Task: estimate the r²SCAN+rVV10 result for HgZnSeS (R3m, #160).
Answer: lattice thermal conductivity along a at 300 K by the Boltzmann equation in r2SCAN 2.01 W/(m K), lattice thermal conductivity along b at 300 K by the Boltzmann equation in r2SCAN 2.01 W/(m K), lattice thermal conductivity along c at 300 K by the Boltzmann equation in r2SCAN 0.87 W/(m K), free path beyond which half of the heat is carried at 300 K by the Boltzmann equation in r2SCAN 10.4 nm, mean lattice thermal conductivity with one isotope of each element at 300 K by the Boltzmann equation in r2SCAN 1.65 W/(m K) and share of the heat-carrying phonons' scattering that is by four-phonon collisions at 300 K by the Boltzmann equation in r2SCAN 36.0 %

Q: What does r²SCAN+rVV10 give for Hg<sub>2</sub>Zn<sub>2</sub>TeSe<sub>3</sub> (C2, #5)?
A: The lattice thermal conductivity along a at 300 K by the Boltzmann equation in r2SCAN is 0.85 W/(m K), the lattice thermal conductivity along b at 300 K by the Boltzmann equation in r2SCAN is 0.82 W/(m K), the lattice thermal conductivity along c at 300 K by the Boltzmann equation in r2SCAN is 0.74 W/(m K), the free path beyond which half of the heat is carried at 300 K by the Boltzmann equation in r2SCAN is 12.1 nm, the mean lattice thermal conductivity with one isotope of each element at 300 K by the Boltzmann equation in r2SCAN is 0.81 W/(m K) and the share of the heat-carrying phonons' scattering that is by four-phonon collisions at 300 K by the Boltzmann equation in r2SCAN is 29.6 %.

Q: What does DFT (r2SCAN) give for La<sub>2</sub>SnO (P4/nmm, #129) (remark: without scattering by electrons; metallic, and in good metals electrons carry most of the heat; the lattice part leaves out scattering by electrons, so may be too high)?
A: The lattice thermal conductivity along a at 300 K by the Boltzmann equation in r2SCAN is 8.07 W/(m K), the lattice thermal conductivity along b at 300 K by the Boltzmann equation in r2SCAN is 8.07 W/(m K), the lattice thermal conductivity along c at 300 K by the Boltzmann equation in r2SCAN is 3.28 W/(m K), the mean lattice thermal conductivity with one isotope of each element at 300 K by the Boltzmann equation in r2SCAN is 6.59 W/(m K) and the lattice thermal conductivity in its best direction at 300 K by the Boltzmann equation in r2SCAN is 8.07 W/(m K).

Experiment gives Bi2Te2Se (R-3m) a thermal conductivity of 1.26 W/(m K) (in the basal plane, 300 K, less the electrons' part, lattice part) and a thermal conductivity of 1.56 W/(m K).
Q: What does r²SCAN+rVV10 give for kawazulite (Bi<sub>2</sub>Te<sub>2</sub>Se)?
A: The lattice thermal conductivity along a at 300 K by the Boltzmann equation in r2SCAN is 2.44 W/(m K), the lattice thermal conductivity along b at 300 K by the Boltzmann equation in r2SCAN is 2.44 W/(m K), the lattice thermal conductivity along c at 300 K by the Boltzmann equation in r2SCAN is 0.71 W/(m K), the free path beyond which half of the heat is carried at 300 K by the Boltzmann equation in r2SCAN is 36.9 nm, the mean lattice thermal conductivity with one isotope of each element at 300 K by the Boltzmann equation in r2SCAN is 1.87 W/(m K) and the share of the heat-carrying phonons' scattering that is by four-phonon collisions at 300 K by the Boltzmann equation in r2SCAN is 8.0 %.

Task: estimate the DFT (r2SCAN) result for Ba<sub>3</sub>Al<sub>3</sub>NbSi<sub>2</sub>O<sub>14</sub> (P321, #150).
Answer: lattice thermal conductivity along a at 300 K by the Boltzmann equation in r2SCAN 3.18 W/(m K), lattice thermal conductivity along b at 300 K by the Boltzmann equation in r2SCAN 3.18 W/(m K), lattice thermal conductivity along c at 300 K by the Boltzmann equation in r2SCAN 4.45 W/(m K), free path beyond which half of the heat is carried at 300 K by the Boltzmann equation in r2SCAN 36.7 nm, mean lattice thermal conductivity with one isotope of each element at 300 K by the Boltzmann equation in r2SCAN 3.64 W/(m K) and share of the heat-carrying phonons' scattering that is by four-phonon collisions at 300 K by the Boltzmann equation in r2SCAN 7.2 %

Q: What does r²SCAN+rVV10 give for TbSBr (P2<sub>1</sub>/c, #14)?
A: The lattice thermal conductivity along a at 300 K by the Boltzmann equation in r2SCAN is 1.63 W/(m K), the lattice thermal conductivity along b at 300 K by the Boltzmann equation in r2SCAN is 2.73 W/(m K), the lattice thermal conductivity along c at 300 K by the Boltzmann equation in r2SCAN is 2.34 W/(m K), the free path beyond which half of the heat is carried at 300 K by the Boltzmann equation in r2SCAN is 11.2 nm, the mean lattice thermal conductivity with one isotope of each element at 300 K by the Boltzmann equation in r2SCAN is 2.27 W/(m K) and the share of the heat-carrying phonons' scattering that is by four-phonon collisions at 300 K by the Boltzmann equation in r2SCAN is 7.0 %.

Q: What does DFT (r2SCAN) give for Pd<sub>6</sub>Ag<sub>3</sub>Te (P2<sub>1</sub>/m, #11) (remark: without scattering by electrons; metallic, and in good metals electrons carry most of the heat; the lattice part leaves out scattering by electrons, so may be too high)?
A: The lattice thermal conductivity along a at 300 K by the Boltzmann equation in r2SCAN is 1.25 W/(m K), the lattice thermal conductivity along b at 300 K by the Boltzmann equation in r2SCAN is 1.62 W/(m K), the lattice thermal conductivity along c at 300 K by the Boltzmann equation in r2SCAN is 1.33 W/(m K), the mean lattice thermal conductivity with one isotope of each element at 300 K by the Boltzmann equation in r2SCAN is 1.41 W/(m K) and the lattice thermal conductivity in its best direction at 300 K by the Boltzmann equation in r2SCAN is 1.62 W/(m K).

Q: What does DFT (r2SCAN) give for Ca<sub>2</sub>P<sub>2</sub>Se<sub>6</sub> (P2<sub>1</sub>/c, #14)?
A: The lattice thermal conductivity along a at 300 K by the Boltzmann equation in r2SCAN is 0.96 W/(m K), the lattice thermal conductivity along b at 300 K by the Boltzmann equation in r2SCAN is 0.99 W/(m K), the lattice thermal conductivity along c at 300 K by the Boltzmann equation in r2SCAN is 0.90 W/(m K), the free path beyond which half of the heat is carried at 300 K by the Boltzmann equation in r2SCAN is 18.8 nm, the mean lattice thermal conductivity with one isotope of each element at 300 K by the Boltzmann equation in r2SCAN is 0.92 W/(m K) and the share of the heat-carrying phonons' scattering that is by four-phonon collisions at 300 K by the Boltzmann equation in r2SCAN is 13.3 %.

Task: estimate the DFT (r2SCAN) result for ordered Y<sub>2</sub>Te<sub>0.5</sub>S<sub>2.5</sub> (C2/m, #12).
Answer: lattice thermal conductivity along a at 300 K by the Boltzmann equation in r2SCAN 3.36 W/(m K), lattice thermal conductivity along b at 300 K by the Boltzmann equation in r2SCAN 6.11 W/(m K), lattice thermal conductivity along c at 300 K by the Boltzmann equation in r2SCAN 2.38 W/(m K), free path beyond which half of the heat is carried at 300 K by the Boltzmann equation in r2SCAN 26.2 nm, mean lattice thermal conductivity with one isotope of each element at 300 K by the Boltzmann equation in r2SCAN 3.82 W/(m K) and share of the heat-carrying phonons' scattering that is by four-phonon collisions at 300 K by the Boltzmann equation in r2SCAN 6.0 %

Task: estimate the DFT (r2SCAN) result for Zn<sub>3</sub>Se<sub>2</sub>S (Cc, #9).
Answer: lattice thermal conductivity along a at 300 K by the Boltzmann equation in r2SCAN 15.34 W/(m K), lattice thermal conductivity along b at 300 K by the Boltzmann equation in r2SCAN 13.69 W/(m K), lattice thermal conductivity along c at 300 K by the Boltzmann equation in r2SCAN 15.02 W/(m K), free path beyond which half of the heat is carried at 300 K by the Boltzmann equation in r2SCAN 205.9 nm, mean lattice thermal conductivity with one isotope of each element at 300 K by the Boltzmann equation in r2SCAN 15.11 W/(m K) and share of the heat-carrying phonons' scattering that is by four-phonon collisions at 300 K by the Boltzmann equation in r2SCAN 13.5 %

Task: estimate the r²SCAN+rVV10 result for Ba<sub>2</sub>AsCl (R-3m, #166).
Answer: lattice thermal conductivity along a at 300 K by the Boltzmann equation in r2SCAN 2.56 W/(m K), lattice thermal conductivity along b at 300 K by the Boltzmann equation in r2SCAN 2.56 W/(m K), lattice thermal conductivity along c at 300 K by the Boltzmann equation in r2SCAN 1.26 W/(m K), free path beyond which half of the heat is carried at 300 K by the Boltzmann equation in r2SCAN 13.8 nm, mean lattice thermal conductivity with one isotope of each element at 300 K by the Boltzmann equation in r2SCAN 2.14 W/(m K) and share of the heat-carrying phonons' scattering that is by four-phonon collisions at 300 K by the Boltzmann equation in r2SCAN 14.5 %

Q: What does r²SCAN+rVV10 give for Pb2SeS (R-3m)?
A: The lattice thermal conductivity along a at 300 K by the Boltzmann equation in r2SCAN is 1.35 W/(m K), the lattice thermal conductivity along b at 300 K by the Boltzmann equation in r2SCAN is 1.35 W/(m K), the lattice thermal conductivity along c at 300 K by the Boltzmann equation in r2SCAN is 1.42 W/(m K), the free path beyond which half of the heat is carried at 300 K by the Boltzmann equation in r2SCAN is 3.6 nm, the mean lattice thermal conductivity with one isotope of each element at 300 K by the Boltzmann equation in r2SCAN is 1.38 W/(m K) and the share of the heat-carrying phonons' scattering that is by four-phonon collisions at 300 K by the Boltzmann equation in r2SCAN is 19.1 %.

Q: What does DFT (r2SCAN) give for SrMg<sub>3</sub>SiN<sub>4</sub> (I4<sub>1</sub>/a, #88)?
A: The lattice thermal conductivity along a at 300 K by the Boltzmann equation in r2SCAN is 3.50 W/(m K), the lattice thermal conductivity along b at 300 K by the Boltzmann equation in r2SCAN is 3.50 W/(m K), the lattice thermal conductivity along c at 300 K by the Boltzmann equation in r2SCAN is 3.64 W/(m K), the free path beyond which half of the heat is carried at 300 K by the Boltzmann equation in r2SCAN is 49.5 nm, the mean lattice thermal conductivity with one isotope of each element at 300 K by the Boltzmann equation in r2SCAN is 3.58 W/(m K) and the share of the heat-carrying phonons' scattering that is by four-phonon collisions at 300 K by the Boltzmann equation in r2SCAN is 7.5 %.

Task: estimate the DFT (r2SCAN) result for ZnGeAsP (I2<sub>1</sub>2<sub>1</sub>2<sub>1</sub>, #24).
Answer: lattice thermal conductivity along a at 300 K by the Boltzmann equation in r2SCAN 22.28 W/(m K), lattice thermal conductivity along b at 300 K by the Boltzmann equation in r2SCAN 23.37 W/(m K), lattice thermal conductivity along c at 300 K by the Boltzmann equation in r2SCAN 22.33 W/(m K), free path beyond which half of the heat is carried at 300 K by the Boltzmann equation in r2SCAN 297.3 nm, mean lattice thermal conductivity with one isotope of each element at 300 K by the Boltzmann equation in r2SCAN 23.60 W/(m K) and share of the heat-carrying phonons' scattering that is by four-phonon collisions at 300 K by the Boltzmann equation in r2SCAN 8.0 %

Q: What does DFT (r2SCAN) give for ordered Mg<sub>0.8</sub>Cd<sub>0.2</sub>S (I-4m2, #119)?
A: The lattice thermal conductivity along a at 300 K by the Boltzmann equation in r2SCAN is 15.07 W/(m K), the lattice thermal conductivity along b at 300 K by the Boltzmann equation in r2SCAN is 15.07 W/(m K), the lattice thermal conductivity along c at 300 K by the Boltzmann equation in r2SCAN is 5.95 W/(m K), the free path beyond which half of the heat is carried at 300 K by the Boltzmann equation in r2SCAN is 37.2 nm, the mean lattice thermal conductivity with one isotope of each element at 300 K by the Boltzmann equation in r2SCAN is 12.52 W/(m K) and the share of the heat-carrying phonons' scattering that is by four-phonon collisions at 300 K by the Boltzmann equation in r2SCAN is 12.8 %.

Task: estimate the r²SCAN+rVV10 result for defect chalcopyrite ZnGa<sub>2</sub>S<sub>4</sub>.
Answer: lattice thermal conductivity along a at 300 K by the Boltzmann equation in r2SCAN 13.30 W/(m K), lattice thermal conductivity along b at 300 K by the Boltzmann equation in r2SCAN 13.30 W/(m K), lattice thermal conductivity along c at 300 K by the Boltzmann equation in r2SCAN 17.59 W/(m K), free path beyond which half of the heat is carried at 300 K by the Boltzmann equation in r2SCAN 160.1 nm, mean lattice thermal conductivity with one isotope of each element at 300 K by the Boltzmann equation in r2SCAN 15.23 W/(m K) and share of the heat-carrying phonons' scattering that is by four-phonon collisions at 300 K by the Boltzmann equation in r2SCAN 7.0 %

Task: estimate the DFT (r2SCAN) result for Ga<sub>2</sub>SiSe (I-42d, #122).
Answer: lattice thermal conductivity along a at 300 K by the Boltzmann equation in r2SCAN 11.82 W/(m K), lattice thermal conductivity along b at 300 K by the Boltzmann equation in r2SCAN 11.82 W/(m K), lattice thermal conductivity along c at 300 K by the Boltzmann equation in r2SCAN 10.74 W/(m K), free path beyond which half of the heat is carried at 300 K by the Boltzmann equation in r2SCAN 114.2 nm, mean lattice thermal conductivity with one isotope of each element at 300 K by the Boltzmann equation in r2SCAN 11.74 W/(m K) and share of the heat-carrying phonons' scattering that is by four-phonon collisions at 300 K by the Boltzmann equation in r2SCAN 9.1 %

As measured, C (Fd-3m) has a thermal conductivity of 2000 W/(m K) (diamond, 293 K).
Q: What does DFT (r2SCAN) give for C (Fd-3m, #227)?
A: The lattice thermal conductivity along a at 300 K by the Boltzmann equation in r2SCAN is 2320.69 W/(m K), the lattice thermal conductivity along b at 300 K by the Boltzmann equation in r2SCAN is 2320.69 W/(m K), the lattice thermal conductivity along c at 300 K by the Boltzmann equation in r2SCAN is 2320.69 W/(m K), the free path beyond which half of the heat is carried at 300 K by the Boltzmann equation in r2SCAN is 631.6 nm, the mean lattice thermal conductivity with one isotope of each element at 300 K by the Boltzmann equation in r2SCAN is 3327.66 W/(m K) and the share of the heat-carrying phonons' scattering that is by four-phonon collisions at 300 K by the Boltzmann equation in r2SCAN is 1.0 %.

Q: What does DFT (r2SCAN) give for MgSn<sub>2</sub>O<sub>3</sub> (Pnma, #62)?
A: The lattice thermal conductivity along a at 300 K by the Boltzmann equation in r2SCAN is 2.76 W/(m K), the lattice thermal conductivity along b at 300 K by the Boltzmann equation in r2SCAN is 6.34 W/(m K), the lattice thermal conductivity along c at 300 K by the Boltzmann equation in r2SCAN is 2.96 W/(m K), the free path beyond which half of the heat is carried at 300 K by the Boltzmann equation in r2SCAN is 24.7 nm, the mean lattice thermal conductivity with one isotope of each element at 300 K by the Boltzmann equation in r2SCAN is 4.09 W/(m K) and the share of the heat-carrying phonons' scattering that is by four-phonon collisions at 300 K by the Boltzmann equation in r2SCAN is 10.4 %.

In experiments on AgGaS2 (I-42d), the thermal conductivity is 1.5 W/(m K) (in the basal plane, 293 K) and the thermal conductivity is 1.4 W/(m K) (along c, 300 K).
Task: estimate the r²SCAN+rVV10 result for chalcopyrite AgGaS<sub>2</sub> (I-42d, #122).
Answer: lattice thermal conductivity along a at 300 K by the Boltzmann equation in r2SCAN 0.98 W/(m K), lattice thermal conductivity along b at 300 K by the Boltzmann equation in r2SCAN 0.98 W/(m K), lattice thermal conductivity along c at 300 K by the Boltzmann equation in r2SCAN 0.86 W/(m K), free path beyond which half of the heat is carried at 300 K by the Boltzmann equation in r2SCAN 6.1 nm, mean lattice thermal conductivity with one isotope of each element at 300 K by the Boltzmann equation in r2SCAN 0.94 W/(m K) and share of the heat-carrying phonons' scattering that is by four-phonon collisions at 300 K by the Boltzmann equation in r2SCAN 33.5 %

Task: estimate the DFT (r2SCAN) result for BaSrV<sub>4</sub>N<sub>8</sub> (P-31m, #162).
Answer: lattice thermal conductivity along a at 300 K by the Boltzmann equation in r2SCAN 7.04 W/(m K), lattice thermal conductivity along b at 300 K by the Boltzmann equation in r2SCAN 7.04 W/(m K), lattice thermal conductivity along c at 300 K by the Boltzmann equation in r2SCAN 2.64 W/(m K), free path beyond which half of the heat is carried at 300 K by the Boltzmann equation in r2SCAN 35.9 nm, mean lattice thermal conductivity with one isotope of each element at 300 K by the Boltzmann equation in r2SCAN 5.59 W/(m K) and share of the heat-carrying phonons' scattering that is by four-phonon collisions at 300 K by the Boltzmann equation in r2SCAN 4.8 %

Q: What does DFT (r2SCAN) give for Lu<sub>3</sub>GaO<sub>6</sub> (R-3, #148)?
A: The lattice thermal conductivity along a at 300 K by the Boltzmann equation in r2SCAN is 11.49 W/(m K), the lattice thermal conductivity along b at 300 K by the Boltzmann equation in r2SCAN is 11.49 W/(m K), the lattice thermal conductivity along c at 300 K by the Boltzmann equation in r2SCAN is 9.72 W/(m K), the free path beyond which half of the heat is carried at 300 K by the Boltzmann equation in r2SCAN is 128.7 nm, the mean lattice thermal conductivity with one isotope of each element at 300 K by the Boltzmann equation in r2SCAN is 10.91 W/(m K) and the share of the heat-carrying phonons' scattering that is by four-phonon collisions at 300 K by the Boltzmann equation in r2SCAN is 2.7 %.

Task: estimate the DFT (r2SCAN) result for HgCd<sub>2</sub>O<sub>3</sub> (R-3m, #166).
Answer: lattice thermal conductivity along a at 300 K by the Boltzmann equation in r2SCAN 5.12 W/(m K), lattice thermal conductivity along b at 300 K by the Boltzmann equation in r2SCAN 5.12 W/(m K), lattice thermal conductivity along c at 300 K by the Boltzmann equation in r2SCAN 6.96 W/(m K), free path beyond which half of the heat is carried at 300 K by the Boltzmann equation in r2SCAN 30.3 nm, mean lattice thermal conductivity with one isotope of each element at 300 K by the Boltzmann equation in r2SCAN 5.78 W/(m K) and share of the heat-carrying phonons' scattering that is by four-phonon collisions at 300 K by the Boltzmann equation in r2SCAN 8.4 %

As measured, SiC (6H, P63mc) has a thermal conductivity of 4.9 W/(cm K) (single crystal, in the basal plane, 300 K, n-type, N impurity 1e17 per cm3, longitudinal heat flow) and a thermal conductivity of 273 W/(m K) (single crystal, along c, 300 K, semi-insulating).
Q: What does DFT (r2SCAN) give for 10H-SiC (P3m1)?
A: The lattice thermal conductivity along a at 300 K by the Boltzmann equation in r2SCAN is 386.12 W/(m K), the lattice thermal conductivity along b at 300 K by the Boltzmann equation in r2SCAN is 386.12 W/(m K), the lattice thermal conductivity along c at 300 K by the Boltzmann equation in r2SCAN is 264.13 W/(m K), the free path beyond which half of the heat is carried at 300 K by the Boltzmann equation in r2SCAN is 623.4 nm, the mean lattice thermal conductivity with one isotope of each element at 300 K by the Boltzmann equation in r2SCAN is 388.84 W/(m K) and the share of the heat-carrying phonons' scattering that is by four-phonon collisions at 300 K by the Boltzmann equation in r2SCAN is 1.1 %.

Q: What does DFT (r2SCAN) give for HgBeSe2 (I-42d)?
A: The lattice thermal conductivity along a at 300 K by the Boltzmann equation in r2SCAN is 1.60 W/(m K), the lattice thermal conductivity along b at 300 K by the Boltzmann equation in r2SCAN is 1.60 W/(m K), the lattice thermal conductivity along c at 300 K by the Boltzmann equation in r2SCAN is 1.42 W/(m K), the free path beyond which half of the heat is carried at 300 K by the Boltzmann equation in r2SCAN is 71.1 nm, the mean lattice thermal conductivity with one isotope of each element at 300 K by the Boltzmann equation in r2SCAN is 1.55 W/(m K) and the share of the heat-carrying phonons' scattering that is by four-phonon collisions at 300 K by the Boltzmann equation in r2SCAN is 25.0 %.

Q: What does r²SCAN+rVV10 give for Ga<sub>4</sub>SnSb<sub>2</sub>Se (I-42m, #121)?
A: The lattice thermal conductivity along a at 300 K by the Boltzmann equation in r2SCAN is 11.65 W/(m K), the lattice thermal conductivity along b at 300 K by the Boltzmann equation in r2SCAN is 11.65 W/(m K), the lattice thermal conductivity along c at 300 K by the Boltzmann equation in r2SCAN is 9.62 W/(m K), the free path beyond which half of the heat is carried at 300 K by the Boltzmann equation in r2SCAN is 152.2 nm, the mean lattice thermal conductivity with one isotope of each element at 300 K by the Boltzmann equation in r2SCAN is 11.17 W/(m K) and the share of the heat-carrying phonons' scattering that is by four-phonon collisions at 300 K by the Boltzmann equation in r2SCAN is 12.8 %.

Q: What does r²SCAN+rVV10 give for Cu3InTe4 (P-4m2) (remark: without scattering by electrons; metallic, and in good metals electrons carry most of the heat; the lattice part leaves out scattering by electrons, so may be too high)?
A: The lattice thermal conductivity along a at 300 K by the Boltzmann equation in r2SCAN is 6.77 W/(m K), the lattice thermal conductivity along b at 300 K by the Boltzmann equation in r2SCAN is 6.77 W/(m K), the lattice thermal conductivity along c at 300 K by the Boltzmann equation in r2SCAN is 4.50 W/(m K), the mean lattice thermal conductivity with one isotope of each element at 300 K by the Boltzmann equation in r2SCAN is 6.10 W/(m K) and the lattice thermal conductivity in its best direction at 300 K by the Boltzmann equation in r2SCAN is 6.77 W/(m K).

Task: estimate the DFT (r2SCAN) result for ZnAl2Te4 (I-4).
Answer: lattice thermal conductivity along a at 300 K by the Boltzmann equation in r2SCAN 6.02 W/(m K), lattice thermal conductivity along b at 300 K by the Boltzmann equation in r2SCAN 6.02 W/(m K), lattice thermal conductivity along c at 300 K by the Boltzmann equation in r2SCAN 6.58 W/(m K), free path beyond which half of the heat is carried at 300 K by the Boltzmann equation in r2SCAN 99.9 nm, mean lattice thermal conductivity with one isotope of each element at 300 K by the Boltzmann equation in r2SCAN 6.41 W/(m K) and share of the heat-carrying phonons' scattering that is by four-phonon collisions at 300 K by the Boltzmann equation in r2SCAN 7.8 %

Task: estimate the r²SCAN+rVV10 result for ordered ZnTe<sub>0.25</sub>Se<sub>0.75</sub> (R3m, #160).
Answer: lattice thermal conductivity along a at 300 K by the Boltzmann equation in r2SCAN 13.08 W/(m K), lattice thermal conductivity along b at 300 K by the Boltzmann equation in r2SCAN 13.08 W/(m K), lattice thermal conductivity along c at 300 K by the Boltzmann equation in r2SCAN 10.22 W/(m K), free path beyond which half of the heat is carried at 300 K by the Boltzmann equation in r2SCAN 126.5 nm, mean lattice thermal conductivity with one isotope of each element at 300 K by the Boltzmann equation in r2SCAN 12.67 W/(m K) and share of the heat-carrying phonons' scattering that is by four-phonon collisions at 300 K by the Boltzmann equation in r2SCAN 17.2 %

Q: What does r²SCAN+rVV10 give for KAgZrTe3 (P21/m)?
A: The lattice thermal conductivity along a at 300 K by the Boltzmann equation in r2SCAN is 0.56 W/(m K), the lattice thermal conductivity along b at 300 K by the Boltzmann equation in r2SCAN is 1.76 W/(m K), the lattice thermal conductivity along c at 300 K by the Boltzmann equation in r2SCAN is 0.78 W/(m K), the free path beyond which half of the heat is carried at 300 K by the Boltzmann equation in r2SCAN is 18.3 nm, the mean lattice thermal conductivity with one isotope of each element at 300 K by the Boltzmann equation in r2SCAN is 1.09 W/(m K) and the share of the heat-carrying phonons' scattering that is by four-phonon collisions at 300 K by the Boltzmann equation in r2SCAN is 9.5 %.

Q: What does DFT (r2SCAN) give for Al<sub>2</sub>WO<sub>6</sub> (P-31m, #162)?
A: The lattice thermal conductivity along a at 300 K by the Boltzmann equation in r2SCAN is 21.37 W/(m K), the lattice thermal conductivity along b at 300 K by the Boltzmann equation in r2SCAN is 21.37 W/(m K), the lattice thermal conductivity along c at 300 K by the Boltzmann equation in r2SCAN is 25.79 W/(m K), the free path beyond which half of the heat is carried at 300 K by the Boltzmann equation in r2SCAN is 66.6 nm, the mean lattice thermal conductivity with one isotope of each element at 300 K by the Boltzmann equation in r2SCAN is 23.08 W/(m K) and the share of the heat-carrying phonons' scattering that is by four-phonon collisions at 300 K by the Boltzmann equation in r2SCAN is 2.3 %.

Task: estimate the r²SCAN+rVV10 result for AgMg<sub>2</sub>InS<sub>4</sub> (Cm, #8).
Answer: lattice thermal conductivity along a at 300 K by the Boltzmann equation in r2SCAN 1.06 W/(m K), lattice thermal conductivity along b at 300 K by the Boltzmann equation in r2SCAN 2.36 W/(m K), lattice thermal conductivity along c at 300 K by the Boltzmann equation in r2SCAN 1.52 W/(m K), free path beyond which half of the heat is carried at 300 K by the Boltzmann equation in r2SCAN 5.5 nm, mean lattice thermal conductivity with one isotope of each element at 300 K by the Boltzmann equation in r2SCAN 1.63 W/(m K) and share of the heat-carrying phonons' scattering that is by four-phonon collisions at 300 K by the Boltzmann equation in r2SCAN 27.9 %